compound; symmetry; case; experimental value; method; remark; result
GeSi2C2Sn; Imm2; at 3 GPa; -; r2SCAN meta-GGA; -; volume 14.7 Å³/atom
GaAlP₂; #156; on the lattice of GaAlAs2; -; DFT (PBEsol); -; "shear modulus (Hill average) 44.17 GPa; Young's modulus (Hill average) 102.1 GPa; elastic constant C11 113.7 GPa; elastic constant C12 22.66 GPa; elastic constant C13 11.67 GPa"
B1 CsCl; -; -; CsCl (Pm-3m): band gap = 8.3 eV; DFT-LDA; -; theoretical band gap 4.72 eV
Sc3NiSi3; C2/m; -4.5% biaxial strain in the (001) plane; -; DFT (PBEsol); -; "longest distance from Ni to its first shell of neighbours 2.415 Å; strain normal to the (001) plane 3.368 %"
SiGe; #194; -; -; DFT (PBEsol); -; volume 17.8 Å³/atom
SiO2; P6222; +2.25% shear strain between [1-100] and [11-20]; SiO2 (amorphous): electron mass = 0.5 m_e (film, tunnelling effective mass, thermally grown thin oxide, Fowler-Nordheim tunnelling); PBE+D3(BJ); -; mean electron effective mass 0.53 m_e
CsKMgSe₂; #115; at 1.5 GPa; -; GLLB-SC; doubtful; hole mass (harmonic mean over directions) 1.525 m_e
WTe2; -; sheet; -; DFT (PBEsol); -; electron affinity 3.52 eV
Ta4Ge3; R3m; -; -; DFT (PBE); -; formation energy 0.09 eV/atom
Ni₄GeSi₃; #6; +1.2% biaxial strain in the (001) plane; -; DFT-LDA; -; volume 11.9 Å³/atom
L12 PtAu₃; #221; -0.5% uniaxial strain along [111]; -; MACE-MPA-0 (machine-learned potential); -; volume 17.4 Å³/atom
rock-salt LiCl; Fm-3m; +2.4% biaxial strain in the (110) plane, other dimensions held; unstrained LiCl (Fm-3m): band gap = 9.4 eV; GW (G0W0 from PBE); -; theoretical smallest direct gap 8.864 eV
ZrTiO₄; #31; +2% biaxial strain in the (001) plane; -; r2SCAN meta-GGA; -; mean electron effective mass 0.98 m_e
HfZr₄N₅; #12; -; -; DFT (PBE); -; "lattice constant a 10.77 Å; lattice constant b 3.235 Å; lattice constant c 7.947 Å; density 8.457 g/cm³; mean distance to the nearest neighbour 2.269 Å; β of the conventional cell 119.6 °"
In₂Ga₃Al₃N₈; #8; -; -; DFT (PBEsol); doubtful: it includes the strain energy of another functional's geometry; formation energy -0.68 eV/atom
ScInO₃; #12; -; -; DFT (PBE); -; mean electron effective mass 0.41 m_e